DFT results

## Y2CdGa3Ge (No. 164)
DFT (PBEsol) results
bulk modulus K: 74 GPa

## Ni3VW2O12 (No. 13)
r2SCAN meta-GGA results
bulk modulus K: 167 GPa

## Ta4GeC3 (No. 194)
r2SCAN meta-GGA results
bulk modulus K: 264 GPa

## Nb2CBi (No. 164)
r2SCAN meta-GGA results
bulk modulus K: 68 GPa

## HgZn3Si4As8 (P2221)
r2SCAN meta-GGA results
bulk modulus K: 75 GPa

## Li3VO4 (No. 217)
r²SCAN+U results
bulk modulus K: 101 GPa

## pseudowollastonite-type SrSiO3
r²SCAN+rVV10 results
bulk modulus K: 83 GPa
observed: SrSiO3 (Pm-3m): bulk modulus 211 GPa (diamond-anvil cell P-V data)

## LiAl2TaW2N6 (No. 20)
r2SCAN meta-GGA results
bulk modulus K: 301 GPa

## SrIrO4 (C2/c)
r2SCAN meta-GGA results
bulk modulus K: 74 GPa

## MnPd4 (No. 87)
r2SCAN meta-GGA results
bulk modulus K: 166 GPa

## La2Mg2Zn2HfWO12 (No. 13)
r2SCAN meta-GGA results
bulk modulus K: 159 GPa

## K2Pt3Ge4 (No. 139)
r²SCAN+rVV10 results
bulk modulus K: 55 GPa

## ScWC2 (No. 166)
r2SCAN meta-GGA results
bulk modulus K: 270 GPa

## Zn13VO14 (P3)
r2SCAN meta-GGA results
bulk modulus K: 145 GPa

## ScSiTeSe2 (No. 2)
r²SCAN+rVV10 results
bulk modulus K: 28 GPa

## ZnGa2SnN4 (No. 82)
r2SCAN meta-GGA results
bulk modulus K: 174 GPa

## Mg32OTe31 (P-43m)
r²SCAN+rVV10 results
bulk modulus K: 40 GPa

## Cd4Ti8N7 (No. 164)
DFT (PBEsol) results
bulk modulus K: 170 GPa

## Y12RuTa3O28 (No. 3)
r2SCAN meta-GGA results
bulk modulus K: 148 GPa

## KCuHfTe2S (No. 63)
r²SCAN+rVV10 results
bulk modulus K: 38 GPa

## Rh4Pd3 (No. 166)
DFT (PBEsol) results
bulk modulus K: 252 GPa

## CdZnSeS (Pmn21)
r2SCAN meta-GGA results
bulk modulus K: 62 GPa

## CsNaSiAs2 (No. 67)
r²SCAN+rVV10 results
bulk modulus K: 19 GPa

## Rb2LiVO4 (No. 36)
r2SCAN meta-GGA results
bulk modulus K: 38 GPa